Calculated properties

ZrSnO4 [#13] by G0W0 with spin-orbit coupling => computed energy gap 5.8 eV
Na2UO2(BO3) [Cmcm] by HSE => computed energy gap 3.6 eV
BiGa7Si8O28 [P1] by HSE => computed energy gap 4.9 eV
Sr3BiN [#221] by QSGW => computed energy gap 1.6 eV [experimental value: optical gap 0.89 eV (at an unstated temperature, by diffuse reflectance, on a powder)]
MgZn3Se4 [#121], start: r²SCAN by GW (G₀W₀@r²SCAN) => computed energy gap 3.1 eV
TlSrAsO4 [#19] by r²SCAN => computed energy gap 4.1 eV
Mg8RuIr7F48 [#148] by HSE => computed energy gap 2.0 eV
Ba4In2Te2Se5 [Pnma] by HSE => computed energy gap 2.4 eV
In8SbP7 [#216] by HSE => computed energy gap 0.8 eV
tetragonal PbTiO3 [#99] by B3LYP => computed energy gap 3.8 eV
Hf2Al [#140] by r²SCAN+rVV10 => computed energy gap 0.0 eV
CaY2Mg5 [#65] by r²SCAN => computed energy gap 0.0 eV
SrMg3Ga2 [#12] by HSE => computed energy gap 0.0 eV
Sr7AgRu8F48 [P-1] by HSE => computed energy gap 0.1 eV
CsHoTe2 [#166], non-spin-polarized by r²SCAN+rVV10 (remark: 4f levels left out) => computed energy gap 1.5 eV
Föppl-structure Li2O2 by HSE => computed energy gap 4.7 eV [experimental value: optical gap 3.0 eV (powder, 295 K, UV/Vis diffuse reflectance)]